Calculated properties

When NbSn₂Te₆ (space group C2/m) is calculated with HSE03+SOC, the theoretical band-gap energy is 0.00 eV.
We ran r²SCAN on Ca3SnSe4 (space group P4/mmm) (-2.4% biaxial strain in the (001) plane, other dimensions held) and found that its theoretical band-gap energy is 0.36 eV.
We ran HISS on Cd₂Ag₂Ba₂S₅ (space group C2/m) and found that its theoretical band-gap energy is 2.51 eV.
When TlIrBe₄ (space group F4̄3m) is calculated with HSE, the theoretical band-gap energy is 0.00 eV.
We ran HISS on InBNAs (space group R3m) (+1.5% shear strain between [1-100] and [0001]) (remark: doubtful) and found that its theoretical band-gap energy is 0.52 eV.
Experiment gives PbSe0.5Te0.5 (alloy, Fm-3m) a band gap of 0.3 eV (300 K, optical gap). When Pb₂SeTe (space group P6̄m2) is calculated with HISS+SOC, the theoretical band-gap energy is 0.19 eV.
We ran PBEsol+DMFT on Al₃RhIr₂ (space group Cmmm) and found that its theoretical band-gap energy is 0.00 eV.
When Mn₂V₃TaTi₄ (space group Amm2) (+3% uniaxial strain along [100], other dimensions held) is calculated with HSE, the theoretical band-gap energy is 0.00 eV.